Simulation summary

CaZnSiH (P4/nmm) was studied in r2SCAN, where its theoretical band gap equals 0.00 eV. Within G0W0 with spin-orbit coupling, ZrAuIn (F-43m) is found to have a theoretical band gap of 0.50 eV. Experiment gives Sr3SiO (Pnma) a band gap of 0.84 eV (powder, diffuse reflectance). Within HSE06, Sr3SiO (Pnma) is found to have a theoretical band gap of 0.76 eV. As measured, InN (wurtzite, P63mc) has a band gap of 0.7 eV (298 K, approximate). Within HSE06, indium nitride (Pbam) is found to have a theoretical band gap of 0.71 eV. Within PBEsol, InMoN2 (P3m1) is found to have a theoretical band gap of 0.00 eV. Measurements on AgAlSnSe4 (tetragonal) find a band gap of 1.85 eV. AgAlSnSe4 (I-4) was studied in r²SCAN+rVV10, where its theoretical band gap equals 1.55 eV. Within HSE06, YTaRu4SnGe (P4/mmm) is found to have a theoretical band gap of 0.42 eV. Within HSE06, Ba4RuO6 (R-3c) is found to have a theoretical band gap of 1.88 eV. La4Hf3O12 (R-3) was studied in r2SCAN, where its theoretical band gap equals 4.81 eV. orthorhombic yttrium tungstate (Pbcn) was studied in HSE06, where its theoretical band gap equals 6.18 eV. BiSbTe3 (C2/m) was studied in HSE06, where its theoretical band gap equals 0.85 eV. Si2AsP (R3m) was studied in rev-vdW-DF2, where its theoretical band gap equals 0.26 eV. Within r2SCAN, InMo3Se6 (P-62m) is found to have a theoretical band gap of 0.00 eV. Experimentally, PbHfO3 (Pbam) has a band gap of 3.4 eV (perovskite, optical measurement). Within r2SCAN, PbHfO3 (Pbam) is found to have a theoretical band gap of 3.24 eV. Within r²SCAN+rVV10, LaTe2S (I41/amd) is found to have a theoretical band gap of 0.00 eV. Zn2InPN4 (Pmn21) was studied in HSE06, where its theoretical band gap equals 2.85 eV.